First-principles data

Q: What does PBE+D3 give for the (100) surface of β-Ga2O3 (space group C2/m) (6.1 Å film)?
A: The EA is 5.0 eV.
Experimentally, it has an electron affinity of 4 eV (single crystal, (100) face, photoemission spectroscopy).

Task: estimate the DFT (PBE) result for a (101̄0)-oriented Al₆C₃SeS₂ surface (space group P31m, No. 157) (5.2 Å slab).
Answer: EA 3.5 eV

Task: estimate the DFT (PBE) result for a (112̄0)-oriented Hg₂SSe surface (space group P3m1, No. 156) (6.4 Å slab).
Answer: EA 4.4 eV

Task: estimate the PBE+D3(BJ) result for a (101̄1)-oriented ilmenite sodium metaantimonate surface (9.0 Å slab).
Answer: EA 4.5 eV